DFT results

DFT (PBEsol) predicts that a sheet of SnS has an EA of 3.21 eV.

DFT (PBEsol) predicts that LaYGa2O6 [Fm-3m] has a formation energy from the elements of -2.66 eV per atom.

PET-MAD-S 1.6 (machine-learned potential) gives HfZrNbN3 [Imm2] a G_Hill of 98.79 GPa, a Young's modulus (Voigt–Reuss–Hill average) of 259.4 GPa, a VRH Poisson's ratio of 0.313, a polycrystalline longitudinal sound velocity of 6.118 km s⁻¹, a transverse elastic wave velocity in the polycrystal of 3.193 km s⁻¹ and an elastic-constant Debye temperature T_D of 470.4 K.

MACE-MPA-0 (machine-learned potential) predicts that W2TeO9 [Cmmm] (remark: without LO-TO splitting) has a top zone-centre optical mode of 913 cm⁻¹.

RPBE predicts that SnSi5 [Imm2] ((001) plane strained biaxially by -3%) (remark: doubtful: the gap is so narrow that the bands may be crossed or inverted) has a calculated E_g (direct) of 0.585 eV.

DFT (PBE) gives CoCu2Ni [Cm] (same cell size and shape as CoPt2Ni) a net spin moment of 0.56 μB per atom.

SevenNet-l3i5 (machine-learned potential) gives Ca2SnTeO6 [C2/m] a lowest optical phonon frequency at Γ (imaginary shown as negative) of -25.25 cm⁻¹.

r2SCAN+D3(BJ) gives AuBiH4 [Cmmm] a volume of 12.6 Å3/atom.

PET-OMat-S (machine-learned potential) gives GeSi5 [P31m] (same cell size and shape as SnSi5) a lowest optical phonon frequency at Γ (imaginary shown as negative) of 105.2 cm⁻¹.

rVV10 gives ScAlBN3 [P-3m1] a formation energy from the elements of -0.32 eV per atom.

PBE+U gives Gd2MnNiO6 [P21/c] an a-axis length of 5.345 Å, a cell parameter along the b axis of 5.611 Å, a c-axis length of 9.310 Å and an angle β between the conventional lattice vectors a and c of 124.8 degrees. Measurements on it find a = 5.292, c = 9.222 Å (295 K, powder X-ray Rietveld, on the paper's own axes).

DFT (PBE) gives PdNiGeSi [Pm] a DOS within ~0.2 eV of E_F of 0.294 states/eV per atom.

DFT (PBE) predicts that VMoN2 [P4/mmm] has a DOS within ~0.2 eV of E_F of 0.796 states/eV per atom, an avg. Fermi velocity v_F of 3.863 10⁵ m/s, a spin polarisation near the Fermi level of 15.60 % and a maximum atom-resolved spin moment of 0.549 μ_B.

r2SCAN+rVV10 predicts that B2 RuTi [Pm-3m] has a volume of 14.4 Å3/atom. In experiments on it, the volume is 14.42 Å³/atom (diffraction).

PBEsol+D3(BJ) predicts that Al4N3P [P-6m2] (remark: doubtful: it relaxed to a cell whose proportions differ from the given one's by over 8%) has a volume of 16.5 Å3/atom.

DFT (PBE) predicts that LuYAl2O6 [P-3m1] (same cell size and shape as LaYAl2O6) has a ⟨d_NN⟩ of 1.982 Å and an average nearest-neighbor distance at the 6-coordinate Lu site of 2.302 Å.

DFT (PBE) gives Ba2AgSb [Fm-3m] (+2.25% shear strain between [110] and [001]) a ⟨d_NN⟩ of 3.583 Å, a shortest Sb–neighbor distance in the first coordination shell of 3.592 Å and a first-shell Sb bond distance (max.) of 3.658 Å.

r2SCAN+SOC predicts that cubic Laves phase MgZn2 has a volume of 16.0 Å3/atom. When MgZn2 (P63/mmc) is measured, the volume is 16.23 Å³/atom (diffraction).

DFT (PBE) predicts that zinc-blende gallium nitride [F-43m] ([111] axis strained uniaxially by +3%) has a strain energy per atom of 10.80 meV/atom and a uniaxial tensile stress (negative in compression) of 9.828 GPa.

PBE0@PBE predicts that Hg2ZnTe3 [C2] (+2% biaxial strain in the (001) plane) has a calculated E_g (direct) of 1.953 eV.

DFT (PBE) gives SrPb2TeO6 [Fm-3m] a lowest optical phonon frequency at Γ (imaginary shown as negative) of -188.9 cm⁻¹.

SevenNet-0 (machine-learned potential) predicts that WN [P63mc] (at 8 GPa) has a volume of 11.6 Å3/atom. Experiment gives WN (P-6m2) at ambient pressure a volume of 10.23 Å³/atom (diffraction).

DFT (PBE) gives zinc-blende GaAs [F-43m] (+0.75% biaxial strain in the (110) plane) a strain energy per atom of 1.000 meV/atom and a mean in-plane stress σ_∥ (positive = tensile) of 0.989 GPa.

MACE-MPA-0 (machine-learned potential) predicts that GaSi2 [P-3m1] has a volume of 16.1 Å3/atom.